When a neutral Hf vacancy in HfZr3N4 (C2/m, monoclinic) (32-site supercell, all Δμ = 0 relative to the elemental phases) is calculated with LDA (remark: doubtful: it includes the strain energy of another functional's geometry), the E_f is 3.6 eV. We ran HSEsol on In5P2AsSb2(11-20) (R3m, rhombohedral) (4.4 Å thin film) and found that its calculated bandgap is 2.0 eV. When a neutral S vacancy (site 4 of 6) in Nb2S3Se (P3m1, trigonal) (36-site supercell, all Δμ = 0 relative to the elemental phases) is calculated with PBE (remark: doubtful: it includes the strain energy of another functional's geometry), the E_f is 2.1 eV. We ran PBEsol on the (101) surface of LiCuS (P42/mmc) (9.5 Å film) and found that its calculated direct band gap is 0.835 eV. When the (11-20) surface of GeSiCSn (R3m) (7.5 Å film) is calculated with PBE, the ionisation energy is 4.5 eV. When the (110) surface of BaSrPt2Sb6 (Amm2) (8.0 Å film) is calculated with PBE, the vacuum work function is 3.7 eV. We ran PET-OMat-S (machine-learned potential) on Ca2Bi (I4/mmm) and found that its V/N is 34 Å3/atom. Experimentally, it has a volume of 30.71 Å³/atom (diffraction). When ZrTi4N5 (Immm, orthorhombic) is calculated with PBE, the lattice parameter a is 3.058 Å, the b lattice parameter is 4.345 Å and the c lattice constant is 15.29 Å. We ran LDA on a neutral Pt vacancy in L11 PtPd (R-3m, rhombohedral) (32-atom host supercell) (remark: doubtful) and found that its electronic density of states near the Fermi level (within about 0.4 eV) is 1.533 states/eV per atom. When AuAlGa (F-43m, cubic) is calculated with r²SCAN, the ρ is 8.908 g cm⁻³, the mean nearest-neighbour distance is 2.610 Å, the average distance between Al and its 4 nearest neighbours is 2.610 Å and the average distance between Ga and its 4 nearest neighbours is 2.610 Å. When ZrTiSi2N4O2 (P1, triclinic) is calculated with PBE, the V/N is 15 Å3/atom. We ran PET-MAD-S 1.6 (machine-learned potential) on PdAuSn8 (C222, orthorhombic) and found that its softest optical mode frequency at q = 0 (negative if unstable) is 42.44 cm-1. When InAl2AsSb2 (Cm, monoclinic) is calculated with PBE+D4, the hole conductivity effective mass (directional harmonic mean) is 0.121 m_0. We ran HSE06@PBE on orthorhombic caesium lead bromide(0 1 0) (4.7 Å thin film) and found that its calculated direct band gap is 4.649 eV. When the (1 1 0) face of Ta (elemental tantalum) (Im-3m, cubic) (13.9 Å thin film) is calculated with PBEsol, the mean nearest-neighbour distance is 2.791 Å, the slab thickness between the outermost nuclei is 11.41 Å and the shortest nearest-neighbor distance is 2.767 Å. We ran r²SCAN on N incorporated on the C sublattice in Zr2CSn MAX phase (sublattice concentration 1/8) (remark: doubtful: it includes the strain energy of another functional's geometry) and found that its substitution energy E_sub is -1.5 eV.